Simulation summary

With PBEsol, we obtain for 4H-silicon carbide (P6<sub>3</sub>mc) (at 4 GPa) (remark: without LO-TO splitting) a highest Γ-point phonon frequency of 927 cm⁻¹. Measurements on SiC (3C (zinc blende), F-43m) at ambient pressure find a highest zone-centre phonon of 797.5 cm⁻¹ (292 K, FTIR reflectance).